Calculated properties

hexagonal lithium niobite (LiNbO₂) (P6₃/mmc), +2% biaxial strain in the (10-10) plane; SOGGA; volume: 10 Å³/atom; vs observed: unstrained LiNbO2 (P63/mmc): volume = 9.66 Å³/atom (diffraction)
monoclinic MnHgSeTe (Cm); WC (remark: doubtful: so small a gap may close between the k-points); theoretical band gap: 0.1 eV
tetragonal Cd₂PbZnSe₄ (I4̄2m); rSCAN (remark: doubtful: it includes the strain energy of another functional's geometry); formation energy: -0.7 eV/atom
Cd3Ir2Ag (P4/mmm); DFT-HSE06; density of states within about 0.2 eV of the Fermi level: 0.223 states/eV per atom; shear modulus (Hill average): 45.55 GPa; Young's modulus (Hill average): 122.2 GPa; elastic constant C11: 154.4 GPa; elastic constant C12: 125.7 GPa; elastic constant C13: 111.7 GPa
hexagonal TaRhPt (P6₃/mmc), on the lattice of TaRhCo; PET-OMat-S (machine-learned potential) (remark: without LO-TO splitting); highest zone-center phonon frequency: 267 cm-1
Y10CuAu (I4/mmm), on the lattice of La10CuAu; DFT-HSE06; theoretical band gap: 0.0 eV
Co2ZnSn (Fm-3m), +0.8% biaxial strain in the (110) plane; PET-OMat-S (machine-learned potential); energy relative to the unstrained cell: 1.317 meV/atom; mean in-plane stress, positive in tension: 1.908 GPa
BiO2 (C2/c), +3% uniaxial strain along [001]; DFT-PBEsol; energy relative to the unstrained cell: 3.186 meV/atom; uniaxial stress, positive in tension: 1.954 GPa
tetragonal TiAgZnIn (P4mm); optB86b-vdW; formation energy: -0.1 eV/atom
monoclinic Cs₃La₃TeS₅ (Cm); r2SCAN+D3(BJ)-ATM; mean electronic relative permittivity: 4.610; long-wavelength refractive index (mean over directions): 2.147
L12 Ni₃Ge, +1.6% uniaxial strain along [111], other dimensions held; WC; density of states within about 0.2 eV of the Fermi level: 0.606 states/eV per atom; mean Fermi velocity: 1.425 10⁵ m/s
Ba2Nb2Se2OF2 (I4/mmm); DFT-PBEsol; elastic constant C44: 44.39 GPa; Poisson's ratio (Hill average): 0.280; longitudinal speed of sound in a polycrystal: 4.662 km/s; transverse speed of sound in a polycrystal: 2.579 km/s; elastic Debye temperature: 320.9 K
rhombohedral CaMgBiI (R3̄m); HSE06+D3 (remark: without LO-TO splitting); highest zone-center phonon frequency: 252 cm-1
tetragonal Rb₂NaIrCl₆ (I4/m); DFT (LDA); lowest optical phonon at the zone centre (negative if imaginary): 51.70 cm⁻¹
ZrO2 (P42/nmc), +2% uniaxial strain along [001]; DFT-r2SCAN; mean transverse strain: -0.197 %
tetragonal MgLaCuGa₂ (I4̄m2); DFT-PBEsol (remark: without LO-TO splitting); highest zone-center phonon frequency: 281 cm-1
trigonal lutetium oxysulphide (Lu₂O₂S) (P3̄m1); r2SCAN+D3(BJ); mean electronic relative permittivity: 4.901; long-wavelength refractive index (mean over directions): 2.214; birefringence (extraordinary less ordinary index): -0.017
monoclinic LuInF₄ (C2/c); rMS-RPBEl (remark: doubtful: it includes the strain energy of another functional's geometry); formation energy: -3.0 eV/atom
monoclinic Li₂AlGaI₈ (C2); DFT-r2SCAN; mean electronic relative permittivity: 3.338; long-wavelength refractive index (mean over directions): 1.827
orthorhombic MgCd₅HfO₈ (Immm); MACE-MPA-0 (machine-learned potential); volume: 14 Å³/atom
tetragonal Sc₂ZrTiAu₈ (I4/mmm); DFT-PBEsol; bulk modulus: 156 GPa
RhPt (P4/nmm); DFT-PBEsol; density of states within about 0.2 eV of the Fermi level: 1.637 states/eV per atom; mean Fermi velocity: 3.481 10⁵ m/s; shear modulus (Hill average): 121.9 GPa; Young's modulus (Hill average): 321.1 GPa; elastic constant C11: 487.4 GPa; elastic constant C12: 171.3 GPa
hexagonal ordered VSe₁.₅Te₀.₅ (P6̄m2); rVV10; bulk modulus: 39 GPa
rhombohedral La₂Zr₃Zn₂ (R3m); PET-MAD-S 1.6 (machine-learned potential); formation energy: -0.1 eV/atom